Simulation summary

DFT-PBEsol run on tetragonal CrMnNi₆ (space group P4/mmm) finished: density of states within about 0.2 eV of the Fermi level = 1.066 states/eV per atom, spin polarisation near the Fermi level = 39.81 %, largest spin moment on one atom = 3.214 μB, magnetocrystalline anisotropy (positive for an easy axis) = -0.001 meV/atom, magnetocrystalline anisotropy per volume (positive for an easy axis) = -0.011 MJ/m³, orbital moment of the most magnetic element = 0.020 μB
GFN1-xTB (tight binding) run on In2PAs (space group Pm), +0.5% biaxial strain in the (100) plane finished: volume = 27.4 Å³/atom
SevenNet-l3i5 (machine-learned potential) run on hexagonal CoNiAg₂ (space group P6̄m2) (remark: without LO-TO splitting) finished: highest zone-center phonon = 235 cm-1
DFT-PBEsol run on tetragonal PrNiSi (space group P4/nmm) finished: density of states within about 0.2 eV of the Fermi level = 2.378 states/eV per atom, spin polarisation near the Fermi level = 72.24 %, largest spin moment on one atom = 1.965 μB
DFT-r2SCAN run on cubic ScNi₂Sb (space group Fm3̄m) (remark: doubtful: it includes the strain energy of another functional's geometry) finished: formation energy = -0.55 eV/atom
DFT-HSE06 run on tetragonal La₂RhIn₄Si₂ (space group I4/mmm) finished: volume = 23.7 Å³/atom
HSE12s run on monoclinic GaAs₅ (space group Cc), at a pressure of 6 GPa finished: calculated band gap = 0.00 eV
DFT-r2SCAN run on tetragonal Sc₅Mn₄Cu (space group P4/mmm) finished: calculated band gap = 0.00 eV
DFT-r2SCAN run on alpha-PbO2-type stannic oxide finished: lattice constant a = 4.739 Å, lattice constant b = 5.753 Å, lattice constant c = 5.248 Å, density = 6.996 g/cm³, mean distance to the nearest neighbour = 2.038 Å [measured: a = 4.714, b = 5.727, c = 5.214 Å (powder, X-ray diffraction, on the paper's own axes); SnO2 (P42/mnm): density = 6.95 g/cm³ (298 K)]
DFT-r2SCAN run on tetragonal La₂RuGa₁₀ (space group I4/mmm) finished: volume = 19.5 Å³/atom
DFT-HSE06 run on trigonal YTaN₂O (space group P3₂21) finished: calculated smallest direct gap = 2.982 eV [measured: YTaN2O (alloy, Pnma): band gap = 2.1 eV (diffuse reflectance)]
r2SCAN+D3(BJ) run on rhombohedral VS₂H (space group R3m), +1% axial strain in the [11̄00] direction finished: volume = 13.1 Å³/atom